PET-OMAD-S (machine-learned potential) predicts that hexagonal CsAgS (P6_3/mmc) has a volume per atom of 28.0 Å^3/atom.
MACE-MPA-0 (machine-learned potential) gives rhombohedral CaAu4P2 (R-3m) a volume per atom of 19.4 Å^3/atom.
HSE06 predicts that K2HgPbO4 (P2/m) has an E_form of -0.93 eV per atom.
Experimentally, NiMn (P4/mmm) has a volume of 11.89 Å³/atom (diffraction). PBEsol predicts that NiMn (Pmmn) has a volume per atom of 10.3 Å^3/atom.
PET-MAD-S 1.6+D3(BJ) (machine-learned potential) gives tetragonal HfSnS4 (I-4) a volume per atom of 27.5 Å^3/atom.
LDA predicts that rhombohedral MgZnO2 (R3m) (-2% equibiaxial strain in (0001)) has a conduction-band effective mass of 0.26 mₑ.
HISS+SOC gives hexagonal MgCu2Zn3 (P6/mmm) a DOS near EF (about ±0.2 eV) of 0.217 states/eV per atom.
MACE-MPA-0 (machine-learned potential) gives tetragonal Sr2AuAl7 (P-4m2) a c44 of 8.55 GPa, a νH of 0.363, a longitudinal sound velocity vl (polycrystalline) of 4.373 km/s, a polycrystalline transverse sound velocity of 2.029 km/s and a θD from the mean sound velocity of 243.7 K.
SevenNet-l3i5 (machine-learned potential) gives orthorhombic NiAsSe (Pmn2_1) a lowest q = 0 optical phonon frequency ν_opt (minus sign if imaginary) of 93.22 1/cm.
r2SCAN-L gives tetragonal Ir2ZnSi (P4/mmm) a volume per atom of 13.6 Å^3/atom.
PET-MAD-S 1.6 (machine-learned potential) predicts that cubic HgHfF6 (Fm-3m) (remark: without LO-TO splitting) has a top zone-centre optical mode of 654 1/cm.
HSE06 gives trigonal Ga2AlAsBi2 (P3m1) a theoretical electronic band gap of 0.00 eV.
PBEsol predicts that cubic HfPtSi (F-43m) (under uniaxial strain of +2% in the [001] direction) has a theoretical electronic band gap of 1.22 eV.
rVV10 predicts that orthorhombic AtCl3 (Cmc2_1) ([100]–[001] shear strain: +5.4%) (remark: doubtful: it relaxed to a cell whose proportions differ from the given one's by over 8%) has a total energy per atom referenced to zero strain of 1.248 meV atom⁻¹ and a shear stress component of 0.239 GPa.
DD-RSH-CAM gives monoclinic GaSeBr (P2_1/m) (lattice parameters set to GaSeCl values) a theoretical direct band gap of 3.917 eV.
HSE06 gives tetragonal MoTi8 (I4/mmm) a DOS near EF (about ±0.2 eV) of 1.287 states/eV per atom.